Computed values

PBE+D3(BJ) predicts that YOI (space group P4/nmm) (lattice parameters set to BiOI values) (remark: without LO-TO splitting) has a highest phonon wavenumber at q = 0 (without LO–TO splitting) of 477 cm^-1.

r2SCAN gives ordered In₀.₇₅Al₀.₂₅P (space group P4̄3m) ((001)-plane biaxial strain: +2.4%) (remark: without LO-TO splitting) a highest phonon wavenumber at q = 0 (without LO–TO splitting) of 382 cm^-1.

LDA gives ordered KHg₀.₅Zn₀.₅As (space group P6̄m2) (remark: without LO-TO splitting) a highest phonon wavenumber at q = 0 (without LO–TO splitting) of 220 cm^-1.

rVV10 gives Al₂AgCo (space group P4/mmm) (+2% uniaxial deformation along [001]) (remark: without LO-TO splitting) a highest phonon wavenumber at q = 0 (without LO–TO splitting) of 332 cm^-1.

PET-MAD-S 1.6 (machine-learned potential) gives ordered Zn₀.₈Cd₀.₂Se₀.₂Te₀.₈ (space group P4mm) (remark: without LO-TO splitting) a highest phonon wavenumber at q = 0 (without LO–TO splitting) of 147 cm^-1.

PBEsol predicts that Al₅ScN₆ (space group C2/m) (remark: without LO-TO splitting) has a highest phonon wavenumber at q = 0 (without LO–TO splitting) of 752 cm^-1.

PBE gives MgCdZnSe3 (space group P3m1) (remark: without LO-TO splitting) a highest phonon wavenumber at q = 0 (without LO–TO splitting) of 289 cm^-1.

MACE-MPA-0 (machine-learned potential) predicts that PbGeO₂Te (space group I4mm) (remark: without LO-TO splitting) has a highest phonon wavenumber at q = 0 (without LO–TO splitting) of 473 cm^-1.

PET-MAD-S 1.6 (machine-learned potential) gives GaScYN₃ (space group C2/m) (remark: without LO-TO splitting) a highest phonon wavenumber at q = 0 (without LO–TO splitting) of 743 cm^-1.

RPBE predicts that BaIn2 (space group P4/nmm) (remark: without LO-TO splitting) has a highest phonon wavenumber at q = 0 (without LO–TO splitting) of 116 cm^-1.

MACE-MPA-0 (machine-learned potential) predicts that Mn₂HgSSe₂ (space group Imm2) (remark: without LO-TO splitting) has a highest phonon wavenumber at q = 0 (without LO–TO splitting) of 257 cm^-1.

PBE predicts that RuPtCoTi (space group Pmmm) (remark: without LO-TO splitting) has a highest phonon wavenumber at q = 0 (without LO–TO splitting) of 237 cm^-1.

GFN1-xTB (tight binding) gives ordered Zr₀.₂₅Ti₀.₇₅S₂ (space group Cmmm) (remark: doubtful: it relaxed to a cell whose proportions differ from the given one's by over 8%; without LO-TO splitting) a highest phonon wavenumber at q = 0 (without LO–TO splitting) of 394 cm^-1.

PET-OMAD-S (machine-learned potential) predicts that BaCaSi4 (space group P2/m) (remark: without LO-TO splitting) has a highest phonon wavenumber at q = 0 (without LO–TO splitting) of 433 cm^-1.

PBEsol predicts that SiGe₂C (space group P4̄m2) (+1% uniaxial deformation along [100]) (remark: without LO-TO splitting) has a highest phonon wavenumber at q = 0 (without LO–TO splitting) of 572 cm^-1.

MACE-MPA-0 (machine-learned potential) predicts that Pb2ZrTiO6 (space group P4/mmm) (remark: without LO-TO splitting) has a highest phonon wavenumber at q = 0 (without LO–TO splitting) of 749 cm^-1.

PBE gives CdZnO2 (space group P3m1) (+1.5% biaxial strain in the (0001) plane) (remark: without LO-TO splitting) a highest phonon wavenumber at q = 0 (without LO–TO splitting) of 495 cm^-1.

PBE+D3(BJ) gives BiSbSeTe₂ (space group P2₁/m) ((010) plane strained biaxially by +2.4%, remaining dimensions unchanged) (remark: without LO-TO splitting) a highest phonon wavenumber at q = 0 (without LO–TO splitting) of 168 cm^-1.

LDA predicts that TiSiC2 (space group P3m1) (+2% biaxial strain in the (0001) plane, other dimensions held) (remark: without LO-TO splitting) has a highest phonon wavenumber at q = 0 (without LO–TO splitting) of 805 cm^-1.

revPBE predicts that ZnIr₂B₂ (space group I4/mmm) ((001)-plane biaxial strain: -3.6%) (remark: without LO-TO splitting) has a highest phonon wavenumber at q = 0 (without LO–TO splitting) of 731 cm^-1.

LDA predicts that LiH (space group Fm3̄m) (+1% uniaxial deformation along [111]) (remark: without LO-TO splitting) has a highest phonon wavenumber at q = 0 (without LO–TO splitting) of 648 cm^-1. Experiment gives unstrained LiH (Fm-3m) a highest zone-centre phonon of 592.4 cm⁻¹.

PBEsol predicts that CaCl2 (space group Fm-3m) (+1.12% shear strain between [110] and [001]) (remark: without LO-TO splitting) has a highest phonon wavenumber at q = 0 (without LO–TO splitting) of 195 cm^-1.

r2SCAN+D3(BJ)-ATM gives 2H-WSe₂ (space group P6₃/mmc) ((0001)-plane biaxial strain: -1.2%) (remark: without LO-TO splitting) a highest phonon wavenumber at q = 0 (without LO–TO splitting) of 313 cm^-1. Experimentally, unstrained WSe2 (P63/mmc) has a highest zone-centre phonon of 310 cm⁻¹ (resonant Raman scattering).

r2SCAN+rVV10 gives GeO (space group P4/nmm) (remark: without LO-TO splitting) a highest phonon wavenumber at q = 0 (without LO–TO splitting) of 517 cm^-1.

MACE-MPA-0 (machine-learned potential) predicts that ordered MnSe₀.₅Te₀.₅ (space group P6̄m2) (remark: without LO-TO splitting) has a highest phonon wavenumber at q = 0 (without LO–TO splitting) of 163 cm^-1.

MACE-MPA-0 (machine-learned potential) predicts that SrCaGaSbO6 (space group I-4) (remark: without LO-TO splitting) has a highest phonon wavenumber at q = 0 (without LO–TO splitting) of 730 cm^-1.

PET-OMat-S (machine-learned potential) gives a two-dimensional crystal of ordered InTe₀.₅Se₀.₅ (both in-plane lattice constants changed by +2%) (remark: without LO-TO splitting) a highest phonon wavenumber at q = 0 (without LO–TO splitting) of 194 cm^-1.

PBE+D3(BJ) gives 3R-WS₂ (space group R3m) ((0001) plane strained biaxially by -2.25%, remaining dimensions unchanged) (remark: without LO-TO splitting) a highest phonon wavenumber at q = 0 (without LO–TO splitting) of 442 cm^-1. Experiment gives WS2 (P63/mmc) a highest zone-centre phonon of 438 cm⁻¹ (at 300 K, by infrared reflectance, on a pressed pellet).

PBE+D3(BJ) predicts that ordered GaTe₀.₇₅S₀.₂₅ (space group P3m1) ((0001)-plane biaxial strain: -2%) (remark: without LO-TO splitting) has a highest phonon wavenumber at q = 0 (without LO–TO splitting) of 295 cm^-1.

PBE gives TaAs (space group P6̄m2) ((0001) plane strained biaxially by +3%, remaining dimensions unchanged) (remark: without LO-TO splitting) a highest phonon wavenumber at q = 0 (without LO–TO splitting) of 224 cm^-1. In experiments on unstrained TaAs (non-centrosymmetric body-centred tetragonal, I41md), the highest zone-centre phonon is 260.9 cm⁻¹ (single crystal, 300 K, polarized Raman scattering).

PBEsol gives wurtzite GaN (space group P6₃mc) ((112̄0)-plane biaxial strain: +3%) (remark: without LO-TO splitting) a highest phonon wavenumber at q = 0 (without LO–TO splitting) of 628 cm^-1. Measurements on unstrained GaN (P63mc) find a highest zone-centre phonon of 692 cm⁻¹ (300 K, inelastic x-ray scattering).

PET-OMAD-S (machine-learned potential) predicts that β-Sn₃N₄ (remark: without LO-TO splitting) has a highest phonon wavenumber at q = 0 (without LO–TO splitting) of 755 cm^-1.